DFT results

At the GW (G0W0@HSE06) level, monoclinic GaAl2Tl3Se4Te2 in Cm shows a calculated VBM–CBM gap of 0.75 eV.
According to DFT-PBEsol, tetragonal Pd6InSb (palladium indium antimonide) in I4/mmm has a formation energy per atom of -0.31 eV per atom.
According to DFT-PBEsol, a neutral vacancy on the Ge sublattice (next to 2 S, 2 Se and 2 Te) in monoclinic Ge6SSeTe4 in Pm (24-atom host supercell) has a calculated widest band gap in the vicinity of the Fermi level of 0.248 eV and a calculated energy gap between occupied and unoccupied states of 0.000 eV.
According to HSEsol, a hexagonal Ba-Ga compound BaGa(11-20) slab in P63/mmc (16.8 Å thick layer) (remark: doubtful) has a N(E) within ~0.2 eV of EF of 0.969 states/eV per atom.
At the DFT-HSE06 level, an orthorhombic Sr-Mg-In compound SrMg2In6(100) slab in Immm (6.7 Å thick layer) shows a calculated VBM–CBM gap of 0.00 eV.
At the DFT-PBEsol level, orthorhombic BaSrIrO4 (barium strontium iridium oxide) in Cmcm (remark: doubtful: the cell and its end members may not have kept one structure) shows an excess enthalpy over a mechanical mixture of I4/mmm Ba2IrO4 and I4/mmm Sr2IrO4 of 10.48 meV/atom.
According to AM05, a neutral Pb self-interstitial in orthorhombic Sn2Pb3S4Se in Imm2 (30-atom host supercell) has a calculated energy gap between occupied and unoccupied states of 0.000 eV.
According to r2SCAN+D3(BJ)-ATM, a triclinic ordered In0.25Ga0.75P0.25As0.75(010) slab in P1 (8.1 Å thick layer) has a calculated smallest valence-to-conduction band gap at the same k-point of 1.678 eV.
According to DFT-r2SCAN, a neutral vacancy on the As sublattice (site 4 of 5) in monoclinic ordered In0.125Al0.875P0.125As0.875 in Cm (supercell size: 32 atoms, reference: pure elements) has a defect formation energy of 4.40 eV.
At the DFT-HSE06 level, a Ga-on-Al substitution (site 1 of 3) in rhombohedral ordered In0.25Al0.75N in R3m (1 in every 12 substituted) shows a calculated widest band gap in the vicinity of the Fermi level of 2.482 eV and a calculated energy gap between occupied and unoccupied states of 2.482 eV.
At the SevenNet-l3i5 (machine-learned potential) level, neutral He in an interstitial position in orthorhombic Ta2NbMoB4 (tantalum niobium molybdenum boride) in Amm2 (supercell size: 24 atoms, reference: pure elements) shows a defect formation energy of 4.68 eV.
According to DFT-HSE06, a neutral vacancy on the O sublattice (site 4 of 6) in CaCO3-IIIb in P-1 (40-atom host supercell) has a calculated widest band gap in the vicinity of the Fermi level of 4.844 eV and a calculated energy gap between occupied and unoccupied states of 4.844 eV.
At the DFT-HSE06 level, hexagonal Ba-Pt-Cu compound BaPt3Cu2 in P6/mmm shows a N(E) within ~0.4 eV of EF of 0.254 states/eV per atom.
According to DFT-r2SCAN, a neutral vacancy on the Zn sublattice (site 2 of 7) in rhombohedral Zn7S5SeTe in R3m (42-atom host supercell) has a calculated widest band gap in the vicinity of the Fermi level of 1.362 eV and a calculated energy gap between occupied and unoccupied states of 0.000 eV.
According to DFT-HSE06, a neutral vacancy on the Zn sublattice (next to 3 S and 1 Te) in trigonal Zn2CdS2Te in P3m1 (supercell size: 24 atoms, reference: pure elements) (remark: doubtful: it includes the strain energy of another functional's geometry) has a defect formation energy of 3.73 eV.
At the PET-OMAD-S (machine-learned potential) level, a tetragonal Ta-Ir compound Ta8Ir(110) slab in I4/mmm (13.7 Å thick layer) shows an E_surf of 2.87 J m-2.
Measurements on undoped Li3TaO4 (alloy, Fm-3m) find a band gap of 4.65 eV. At the B3PW91 level, a Zn-on-Li substitution in cubic Li3TaO4 (lithium tantalum oxide) in I-43m (1 in every 12 substituted) shows a calculated widest band gap in the vicinity of the Fermi level of 3.683 eV, a calculated energy gap between occupied and unoccupied states of 1.589 eV, a net μ_spin per cell of 1 μB and a maximum spin magnetic moment on a single atom of 0.431 μB.
At the DFT-r2SCAN level, a neutral Nb-on-Ta antisite in TaNb7 in I4/mmm (32-atom cell) shows a N(E) within ~0.4 eV of EF of 1.380 states/eV per atom.
According to DFT-PBEsol, tetragonal Mn-Co-Al compound MnCo5Al4 in P4/mmm has a N(E) within ~0.4 eV of EF of 0.556 states/eV per atom, a degree of spin polarisation around EF of 40.34 % and a maximum spin magnetic moment on a single atom of 2.638 μB.
At the rev-vdW-DF2 level, a neutral vacancy on the S sublattice (next to 1 Nb and 2 Sn) in orthorhombic NbMoSn2S8 (niobium molybdenum tin sulfide) in Pmm2 (24-atom host supercell) shows a N(E) within ~0.4 eV of EF of 0.262 states/eV per atom.
At the HISS level, the (100) surface of NaAg2AsO4 in I-42m (4.9 Å film) (remark: doubtful: it includes the strain energy of another functional's geometry) shows an E_surf of 0.61 J m-2.
According to DFT-PBEsol, the (10-11) surface plane of rhombohedral FeRh4Si2 (iron rhodium silicide) in R-3m (3.5 Å thick layer) has an E_vac − EF of 4.57 eV.
According to DFT-PBEsol, a Hg-on-Ga substitution in cubic Zr-Ga-Bi compound Zr6GaBi in Pm-3 (1 in every 4 substituted) has a N(E) within ~0.4 eV of EF of 1.174 states/eV per atom.
At the DFT (LDA) level, a Cd-on-Mg substitution (next to 4 Ir, 4 Li and 6 Mg) in cubic Li-Mg-Ir compound Li2MgIr in P-43m (1 in every 8 substituted) (remark: doubtful: it includes the strain energy of another functional's geometry) shows a substitutional energy of 0.44 eV.
At the DFT-PBEsol level, orthorhombic ordered Cd0.2Hg0.8S0.2Se0.8 in Imm2 shows a calculated VBM–CBM gap of 0.00 eV.
Experiment gives VLuO4 (I41/amd) an optical gap of 3.76 eV (at an unstated temperature, by optical absorption, on a single crystal). At the DD-r2SCANH level, a Ti-on-Lu substitution in scheelite-type VLuO4 in I41/a (1 in every 4 substituted) (remark: doubtful) shows a calculated widest band gap in the vicinity of the Fermi level of 2.521 eV.
At the DFT-r2SCAN level, monoclinic Hf-Pd-Al compound Hf3Pd2Al7 in C2/m shows a lattice constant a of 9.090 Å, a cell length b of 5.248 Å and a cell parameter along the c axis of 8.836 Å.
According to r2SCAN+rVV10, a Fe-on-Sn substitution (site 3 of 4) in trigonal Sn4HfS3Se7 in P3m1 (1 in every 12 substituted) has a calculated energy gap between occupied and unoccupied states of 0.000 eV.
According to DFT-PBEsol, the (001) surface plane of tetragonal Hf2TiO6 (hafnium titanium oxide) in P42/mnm (9.4 Å thick layer) has an electron affinity χ of 2.36 eV.
According to DFT-HSE06, an Ag-on-Mg substitution in triclinic MgAuF5 (magnesium gold fluoride) in P-1 (1 in every 4 substituted) has a lattice constant a of 3.872 Å, a cell length b of 5.203 Å, a cell parameter along the c axis of 5.560 Å, a doped-site bond distance d_avg, averaged over the 6 nearest neighbours of 2.207 Å and an atomic volume change ΔΩ/Ω0 of 4.893 %.
According to PET-OMAD-S (machine-learned potential), a neutral Ti-on-Sn antisite in Ti2NbSn in P4/mmm (32-atom cell, from the pure elements) has a defect formation energy of 1.68 eV.
According to DFT-r2SCAN, a neutral vacancy on the N sublattice (next to 4 Hf and 2 W) in tetragonal HfW3N2 (hafnium tungsten nitride) in P4mm (24-atom host supercell) has a N(E) within ~0.4 eV of EF of 0.377 states/eV per atom.